Calculations on Sr2ZrTiO6 in No. 99 with PBEsol yield a V/N of 13.0 Å³/atom.

With MACE-MPA-0 (machine-learned potential), we obtain for Cu2InGaO4 in No. 164 ([0001] axis strained uniaxially by -1%) a V/N of 12.9 Å³/atom.

With PET-OMAD-S (machine-learned potential), we obtain for Ti3WSi8 in No. 38 ([100] axis strained uniaxially by +2%) an E_strain of 2.873 meV per atom and a longitudinal stress in uniaxial tension (+) or compression (−) of 3.294 GPa.

With PBEsol, we obtain for KLiNb2O6 in No. 146 (remark: without LO-TO splitting) a maximum zone-center phonon frequency (no LO-TO splitting) of 904 cm⁻¹.

With PBEsol, we obtain for Na2InSn in No. 216 (remark: without LO-TO splitting) a maximum zone-center phonon frequency (no LO-TO splitting) of 166 cm⁻¹.

Calculations on WSnS2Se2 in No. 187 with LDA yield a DOS within ~0.2 eV of E_F of 0.293 states/eV per atom.

Calculations on Y3Sc2GaN6 in No. 156 (at the lattice parameters of Y3Sc2InN6) with PBE yield an average nearest-neighbor distance of 2.354 Å and an average Ga-site bond length (6 nearest neighbors) of 2.289 Å.

In experiments on SrCu5 (P6/mmm), the volume is 16.21 Å³/atom (diffraction). Calculations on CaCu5-type SrCu5 with PET-OMAD-S (machine-learned potential) yield a V/N of 15.3 Å³/atom.

As measured, TaC (NaCl-type, Fm-3m) has a formation enthalpy of -140 kJ/mol. Calculations on TaC in No. 194 (starting model isostructural with NiAs) with PBE yield an E_form of -0.30 eV/atom.

Experimentally, BP (zinc blende, F-43m) has a highest zone-centre phonon of 794 cm⁻¹ (300 K, Raman scattering). With PET-OMAD-S (machine-learned potential), we obtain for wurtzite BP (remark: without LO-TO splitting) a maximum zone-center phonon frequency (no LO-TO splitting) of 788 cm⁻¹.

Calculations on Ba2Sn2Se3Te3 in No. 8 with SCAN (remark: doubtful: it includes the strain energy of another functional's geometry) yield an E_form of -0.86 eV/atom.

With PBE, we obtain for CuAsO2 in No. 156 (P = 4 GPa) a length of lattice vector a of 3.605 Å, a cell length c of 4.756 Å, a crystallographic density D_x of 5.287 g/cm3, an average nearest-neighbor distance of 1.919 Å and a minimum distance from Cu to any other atom of 2.067 Å.

With PBEsol+D3(BJ), we obtain for Na2LiF3 in No. 164 (biaxially strained by +1% in the (0001) plane) a V/N of 10.7 Å³/atom.

Calculations on InGa5N6 in No. 157 (biaxially strained by -2% in the (10-10) plane) with GFN1-xTB (tight binding) yield a V/N of 13.2 Å³/atom.

Calculations on MgZn7O8 in No. 156 with PBEsol yield a length of lattice vector a of 3.238 Å, a cell length c of 20.78 Å, a crystallographic density D_x of 5.368 g/cm3 and an average nearest-neighbor distance of 1.969 Å.

With PET-OMAD-S (machine-learned potential), we obtain for Li5Cl4Br in No. 139 (P = 8 GPa) a V/N of 14.4 Å³/atom.

Experimentally, SnS2 (P63mc) has a band gap of 2.22 eV (4-layer polytype, optical absorption). With LDA, we obtain for 4H-SnS2 a calculated energy gap of 0.84 eV.

Calculations on KRbCu2O3 in R-3m with LDA yield a V/N of 22.2 Å³/atom.

In the lab, ScN (Fm-3m) shows a volume of 11.46 Å³/atom (diffraction). Calculations on zinc-blende ScN with PBE yield a V/N of 14.7 Å³/atom.

Calculations on Co3Ni3Cd2C2 in No. 99 (biaxially strained by +1.5% in the (110) plane) with PBE yield a V/N of 11.6 Å³/atom.

Calculations on CdIBr in No. 129 with PBE yield a V/N of 33.1 Å³/atom.

With SevenNet-0 (machine-learned potential), we obtain for BaLaNi2O6 in No. 123 a Voigt–Reuss–Hill shear modulus of 51.35 GPa, a VRH Young's modulus of 135.7 GPa, a C11 of 205.7 GPa, a C12 of 85.88 GPa, a C13 of 87.22 GPa and a C33 of 208.1 GPa.

Calculations on PbSi5Ge6 in No. 156 with PET-MAD-S 1.6 (machine-learned potential) yield a bulk modulus K of 70 GPa.

With PBEsol0, we obtain for Al2TeSe in No. 160 a calculated energy gap of 2.19 eV.